First-principles data

DFT (r2SCAN) run on zinc-blende cadmium(II) sulfide (F-43m), Ca_Cd, 1-in-16 replacement finished: substitution energy = -2.55 eV
hybrid DFT (HSE06) run on Hg3 Se1 Te5 Zn3 (Pm), Au_Hg (site 3 of 3), 1-in-6 replacement (remark: doubtful: it includes the strain energy of another functional's geometry) finished: substitution energy = 0.92 eV
DFT (r2SCAN) run on Ba3 Ni1 O4 (R-3c), Ge_Ni, 1-in-4 replacement finished: total spin moment m_s of the cell = 6 μB, maximum site-projected spin moment = 1.397 μB
hybrid DFT (HSE06) run on Nb1 Si1 Ta1 (Fmmm) finished: DOS within ~0.2 eV of E_F = 0.427 states/eV per atom
PET-OMat-S (machine-learned potential) run on Rh1 Ta2 V1 (P42/mmc), Ti_Ta, 1-in-16 replacement finished: substitution energy = -0.31 eV
AK13 run on MgZnO2 (Cmmm) finished: theoretical widest DOS gap near the Fermi level E_F = 2.831 eV, theoretical E_LUMO − E_HOMO = 2.831 eV; vs experimental value: MgZnO2 (alloy, P63mc): band gap 4.5 eV (film)
PBEsol+DMFT run on Ag1 Al3 Co3 Cu1 (P4mm) finished: largest persistent d-electron local moment in the paramagnet = 1.399 μB, max. d-shell μ_inst = 1.770 μB, quasi-particle mass in units of the bare band mass = 3.492
MACE-MPA-0 (machine-learned potential) run on Ca1 Cl6 Li2 Pb1 (R3), Pb_Li[0] (site 2 of 2), 30-atom simulation cell, with respect to the elemental phases finished: formation energy E_f = 2.77 eV
DFT (r2SCAN) run on Ca3Hf2ZrAs6 (C2/m), neutral Ca vacancy (site 1 of 2), 36-atom cell, from the pure elements finished: formation energy E_f = 4.40 eV
AM05 run on Ba3 O9 Pb2 Sc1 (P-3m1), Sb_Pb, 1-in-4 replacement finished: DOS within ~0.4 eV of E_F = 0.559 states/eV per atom
PET-MAD-S 1.6 (machine-learned potential) run on Al2 B2 Ru3(100) (Cmmm), 4.5 Å thick film finished: surface energy = 2.82 J/m2
MS1 run on VRh8 (I4/mmm), (110) surface, 11.3 Å film (remark: doubtful: it includes the strain energy of another functional's geometry) finished: surface energy = 2.57 J/m2
DFT-PBEsol run on Ag1 Au6 In3 (P21/m) finished: lattice constant a = 8.398 angstrom, length of lattice vector b = 4.629 angstrom, unit-cell edge length c = 10.35 angstrom
BLYP run on FrLi2As (Pmmn) finished: volume per atom = 30.2 A^3/atom
DFT (r2SCAN) run on BeZnS2 (Pmn21) finished: formation enthalpy = -1.10 eV atom⁻¹
DFT-PBEsol run on Hf2Rh6C (Fm-3m), (111) surface, 9.2 Å film finished: surface energy = 2.58 J/m2
r²SCAN+rVV10+SOC run on Ba2 S8 Sn3 (C2/m), V_Sn[0] (site 2 of 2), 26 atoms per supercell finished: theoretical widest DOS gap near the Fermi level E_F = 1.010 eV, theoretical E_LUMO − E_HOMO = 1.010 eV
HSEsol run on In2 Mg1 Rh1(001) (Cmcm), 12.6 Å thick film finished: theoretical band gap = 0.00 eV
DFT (r2SCAN) run on Cu4 Sc1 Zr3(110) (P4/mmm), 9.1 Å thick film finished: DOS within ~0.2 eV of E_F = 0.978 states/eV per atom
PET-OMat-S (machine-learned potential) run on Ge5 Sn3 (Fmm2), Si_Ge (site 2 of 3), 1-in-20 replacement finished: substitution energy = 0.21 eV
DFT-PBEsol run on Fe1 Si1 Y1(100) (P4/nmm), 8.0 Å thick film finished: theoretical band gap = 0.00 eV
HSE12 run on Ga1 La1 N1 Pd1 (P4/nmm) finished: DOS within ~0.4 eV of E_F = 0.257 states/eV per atom
rVV10 run on Bi4 S2 Sb2 Te7 (P1), Ge_Bi (site 3 of 4), 1-in-8 replacement finished: lattice constant a = 4.311 angstrom, length of lattice vector b = 11.38 angstrom, unit-cell edge length c = 11.56 angstrom, avg. dopant–NN distance (6 neighbors) = 2.995 angstrom, change in cell volume per atom = -1.039 %
DFT-PBEsol run on SrRu2SiP (I4mm), Co substituting for Ru, 1 in 10 finished: substitution energy = 0.25 eV